First-principles data

1T-vanadium diselenide by rVV10 -> average volume per atom 20.8 Å³/atom
GaBAsSb in Pmm2, at a pressure of 3 GPa by OFR2 -> average volume per atom 19.7 Å³/atom
BaCdCuAs2 in I-4m2 by PET-OMAD-S (machine-learned potential) (remark: without LO-TO splitting) -> ω_max(Γ) 188 cm⁻¹
aluminum in Pm-3n by DFT-PBEsol -> lowest zone-centre optic mode frequency (negative when imaginary) 108.9 cm⁻¹
Mg2Mn2S3Te in Pm by DFT-HSE06 -> calculated band gap 1.89 eV
Ti3Pt in Pm-3n by DFT-r2SCAN -> average volume per atom 15.8 Å³/atom; vs experiment: volume 15.91 Å³/atom (diffraction)
ZnBr3 in C2 by DFT-PBEsol -> lowest zone-centre optic mode frequency (negative when imaginary) 28.34 cm⁻¹, mean electronic dielectric constant ε_∞ 3.819, polarization-averaged long-wavelength refractive index 1.954
Al2Ga2N3P in Cm by DFT-HSE06 -> calculated band gap 1.02 eV